First-principles data

Within PBE+D3(BJ), a sheet of WTe2 in Pmn21 (2 layers) is found to have a workfunction of 4.4 eV. Measurements on WTe2 (Pmn21) find a work function of 4.9 eV ((001) face, laser ARPES).

Within DFT (LDA), the neutral Se vacancy in jacutingaite Pt2HgSe3 (36-atom host supercell) is found to have an electronic density of states near the Fermi level (within about 0.4 eV) of 0.235 states/eV per atom.

HfGeSi2N4O2 in P1 was studied in DFT-PBE, where its hole effective mass (harmonic mean over directions) equals 2.138 m0.

Within HSE06@PBE, an isolated sheet of PbSnS2 is found to have a calculated bandgap of 2.0 eV.

Within PBE+D3(BJ), Al3GaP4 (010) in Cm (thickness t = 5.8 Å) is found to have an electron affinity χ of 4.4 eV.

Within DFT-HSE06, an isolated sheet of InTaS2Se2 in Pm (3-layer) (remark: doubtful) is found to have an ionization energy of 6.0 eV.

α-cristobalite germanium dioxide (001) in P41212 (thickness t = 7.3 Å) was studied in DFT-PBE, where its electron affinity χ equals 6.0 eV.

Within DFT-PBEsol, In2GaSb2As (010) in Cm (thickness t = 6.7 Å) is found to have an electron affinity χ of 4.3 eV.

Within SevenNet-0 (machine-learned potential), TiZrO4 in Cmmm is found to have a volume per atom of 12 Å3/atom.

Within DFT-PBEsol, Cd5S2SeTe2 (11-20) in R3m (thickness t = 6.5 Å) is found to have a surface formation energy of 0.3 J/m².

LiMg2Mn3O8 in R3m was studied in DFT-PBE (remark: doubtful: it includes the strain energy of another functional's geometry), where its E_form equals -2.1 eV atom⁻¹.

In4GaSb5 (100) in Imm2 (thickness t = 4.6 Å) was studied in DFT-r2SCAN, where its electron affinity χ equals 3.7 eV.

Within DFT (LDA), SnSi5 (010) in Imm2 (5.9 Å film with H-terminated surfaces) (remark: doubtful: it includes the strain energy of another functional's geometry) is found to have a surface formation energy with respect to the bulk and H2 molecules of 0.058 J/m².

Within revTPSS, the (110) surface plane of Si (silicon) (15.4 Å film with H-terminated surfaces) is found to have a calculated minimum direct energy gap of 0.836 eV. In the lab, bulk Si (Fd-3m) shows a smallest direct gap of 3.4 eV (300 K).

Within DFT-PBE, a Cd-on-In substitution (site 2 of 4) in In4AlP5 in Cm (1 out of 12) (remark: doubtful: it includes the strain energy of another functional's geometry) is found to have a substitution energy of 0.9 eV.

Within DFT-PBE, ScInAl2O6 in R3 is found to have a volume per atom of 10 Å3/atom.

An isolated sheet of TaMoSe4 in Cm (2-layer) was studied in optB88-vdW, where its workfunction equals 5.6 eV.

Within DFT-PBEsol, SnGe2N4 in P21/m (remark: doubtful) is found to have an ε(0) of 13.

Within DFT-PBE, Au3Cd (111) in Pm-3m (thickness t = 7.3 Å) (remark: doubtful) is found to have an electronic density of states near the Fermi level (within about 0.2 eV) of 0.233 states/eV per atom.

Within DFT-PBE, an I-on-Te substitution in wurtzite magnesium telluride (doped at 1 in 18, biaxially strained by -0.5% in the (0001) plane) is found to have a unit cell dimension a of 4.585 Å, a c-axis lattice parameter of 7.587 Å, an average distance from the dopant site to its 4 nearest neighbors of 3.013 Å and a relative change in volume per atom of 0.771 %.

brannerite-type thorium titanate (010) (thickness t = 3.8 Å) was studied in DFT-r2SCAN, where its surface formation energy equals 0.9 J/m².

Within DFT-PBEsol, the (11-20) surface of CdSnPAs in R3m (4.2 Å film) is found to have a surface formation energy of 0.5 J/m².

The (001) surface plane of Cs2O (cesium oxide) in Pnnm (thickness t = 6.3 Å) was studied in DFT-PBEsol, where its electron affinity χ equals 1.5 eV. In experiments on Cs2O (phase not stated), the electron affinity is 0.6 eV (approximate, layer in S-1 photocathode).

Within DFT-r2SCAN, a Lu-on-Zr substitution in tetragonal zirconium oxysulfide (1 out of 8) is found to have a substitution energy of 0.7 eV.

A neutral Ti vacancy (6-fold site) in TiO2(B) in C2/m (36-atom cell) was studied in DFT-r2SCAN, where its total spin magnetic moment of the cell equals 4 μB and its maximum atom-resolved spin moment equals 0.736 μB.

CdHgS2 (11-20) in R3m (thickness t = 6.3 Å) was studied in DFT-PBE, where its average nearest-neighbor distance equals 2.510 Å, its vertical distance between the film's topmost and bottommost nuclei equals 4.532 Å and its smallest interatomic separation equals 2.481 Å.

Within DFT-PBEsol, the (11-20) surface of HgZrS3 in R-3c (9.9 Å film) is found to have an average nearest-neighbor distance of 2.407 Å, a vertical distance between the film's topmost and bottommost nuclei of 9.013 Å and a smallest interatomic separation of 2.361 Å.

Within PBE0@PBE, chalcopyrite-type zinc germanium phosphide is found to have a calculated minimum direct energy gap of 2.652 eV. Experiment gives it a smallest direct gap of 2.39 eV (300 K, reflectance spectra).

GaAl3 (100) in P21/m (thickness t = 6.6 Å) was studied in DFT-PBE, where its electronic density of states near the Fermi level (within about 0.2 eV) equals 0.410 states/eV per atom.

Within AM05, V2TaNbO8 in C222 (remark: doubtful: it includes the strain energy of another functional's geometry) is found to have a ΔH_mix relative to VNbO4 (I-4m2) and VTaO4 (I-4m2) of 1.781 meV atom⁻¹.

An isolated sheet of Mo2Te3S in Cm (3-layer) was studied in rVV10, where its cleavage energy Ecl equals 0.5 J/m².

Within SevenNet-l3i5 (machine-learned potential), NiCu5 (100) in C2/m (thickness t = 18.4 Å) is found to have a surface formation energy of 1.2 J/m².